Simulation summary

PBE0@PBE predicts that KBBF (KBe<sub>2</sub>BO<sub>3</sub>F<sub>2</sub>) in #155 (-2.25% biaxial strain in the (0001) plane) has a computed band gap of 8.4 eV. When unstrained KBe2BO3F2 (R32) is measured, the optical gap is 8.43 eV (UV absorption edge).
HSE06@PBE gives AgLiCl2 in R-3m (-0.5% uniaxial strain along [0001]) a computed band gap of 4.1 eV.
HSE03 gives Mg2CuZnO4 in P4/mmm (on the lattice of Mg2CdZnO4) a computed band gap of 0.0 eV.
hybrid DFT (HSE06) gives In6As5N in P31m (-2.4% biaxial strain in the (0001) plane) a computed band gap of 0.0 eV.
DFT (PBE) gives Mn<sub>6</sub>RuPtN<sub>2</sub> in #123 (-2% biaxial strain in the (110) plane) (remark: doubtful) a computed band gap of 0.0 eV.
r2SCAN0 predicts that ScBiO<sub>2</sub>Te in #107 (-2% biaxial strain in the (110) plane) has a computed band gap of 2.2 eV.
rev-vdW-DF2 gives MoRu9 in P-6m2 a computed band gap of 0.0 eV.
DFT (r2SCAN) gives ZrSn<sub>2</sub>PtSe<sub>8</sub> in #12 (on the lattice of ZrSn2PtS8) (remark: doubtful: the gap is so narrow that the bands may be crossed or inverted) a computed band gap of 0.1 eV.